{"compound": "Al4 Ga4 In4 N1 P11", "space_group": "Fmm2", "method": "DFT-r2SCAN", "volume [Å³ per atom]": 21}
{"compound": "Sr8TeSe5", "space_group": "C2/m", "method": "DFT-r2SCAN", "volume [Å³ per atom]": 36}
{"compound": "B1 Ca1 Ga1 O6 Sn1", "space_group": "R3", "method": "WC", "remark": "doubtful: this method may have relaxed the cell to another structure than the given one", "volume [Å³ per atom]": 12}
{"compound": "Ba4 Ge3 Mg4 Pb1", "space_group": "I4mm", "method": "DFT-HSE06", "volume [Å³ per atom]": 30}
{"compound": "K2CuBrCl6", "space_group": "I4/mmm", "method": "DFT-r2SCAN", "volume [Å³ per atom]": 29}
{"compound": "Mo1 N3 Y1", "space_group": "P21/m", "method": "DFT-PBEsol", "volume [Å³ per atom]": 15}
{"compound": "Cs2Rb2KNaAs2", "space_group": "P3m1", "method": "DFT-HSE06", "volume [Å³ per atom]": 41}
{"compound": "Ba1 Ge2 Mg2", "space_group": "I4/mmm", "method": "DFT-r2SCAN", "volume [Å³ per atom]": 25, "experiment": "volume 24.71 Å³/atom (diffraction)"}
{"compound": "Sr2Zn6In", "space_group": "P-3m1", "method": "r²SCAN+SOC", "volume [Å³ per atom]": 21}
{"compound": "Ag3 S3 Se1 V1", "space_group": "R3m", "method": "PET-OMAD-S+D3(BJ) (machine-learned potential)", "volume [Å³ per atom]": 24}
{"compound": "C1 In1 N1 Si1", "space_group": "P3m1", "method": "SCAN+rVV10", "volume [Å³ per atom]": 13}
{"compound": "Rb2TcCl2Br4", "space_group": "I4/mmm", "method": "DFT (LDA)", "volume [Å³ per atom]": 26}